Ni4GaGe3 (space group Im-3m) was studied in mBEEF, where its calculated band gap equals 0.00 eV. Within optB88-vdW+U, LiZnPO4 (space group I-4) (+1% uniaxial strain along [100], other dimensions held) is found to have a calculated band gap of 4.74 eV. Measurements on CuAu3 (ordered L1_2, Pm-3m) find a band gap of 0 eV (metallic, no gap). tetragonal CuAu3 (space group P4/mmm) was studied in HSE, where its calculated band gap equals 0.00 eV. Within GGA-PBEsol, orthorhombic Al3CuSr (space group Fmm2) is found to have a calculated band gap of 0.00 eV. monoclinic SnCaBa2Se2S2 (space group P2/m) was studied in HSE, where its calculated band gap equals 2.22 eV. When PbO (phase not stated) at ambient pressure is measured, the band gap is 2.8 eV. orthorhombic plumbous oxide (space group Pnma) (under 3 GPa pressure) was studied in DD-r²SCANH+SOC, where its calculated band gap equals 2.51 eV. Within HSE12, orthorhombic GaPt2Ca2 (space group Immm) is found to have a calculated band gap of 0.00 eV. Within GGA-PBEsol, orthorhombic Zr3Sb (space group Pmmn) is found to have a calculated band gap of 0.00 eV. Within HSE, hexagonal MoMgN2 (space group P63/mmc) (under uniaxial strain of +1% in the [0001] direction) is found to have a calculated band gap of 1.37 eV. Within HSE12, hexagonal PtSc3Y3Si2 (space group P-62m) is found to have a calculated band gap of 0.00 eV. Within vdW-DF3-opt1, NiAs-type titanium monoarsenide (under 4 GPa pressure) is found to have a calculated band gap of 0.00 eV. Within HSE, InGa2AlAs4 (space group P3m1) is found to have a calculated band gap of 1.04 eV. tetragonal Zn2ZrSi (space group P4/mmm) was studied in HSE, where its calculated band gap equals 0.00 eV. When VMoC (hexagonal) is measured, the band gap is 0 eV (a metal, no gap). orthorhombic VMoC (space group Cmmm) was studied in AM05, where its calculated band gap equals 0.00 eV. Within DFT-LDA, cubic PtV3N (space group Pm-3m) is found to have a calculated band gap of 0.00 eV. As measured, GaS (3-layer polytype, R-3m) has a band gap of 2.55 eV (film, room-temperature photoluminescence). Within HSE06+D3(BJ), rhombohedral gallium monosulfide (space group R-3m) is found to have a calculated band gap of 2.24 eV.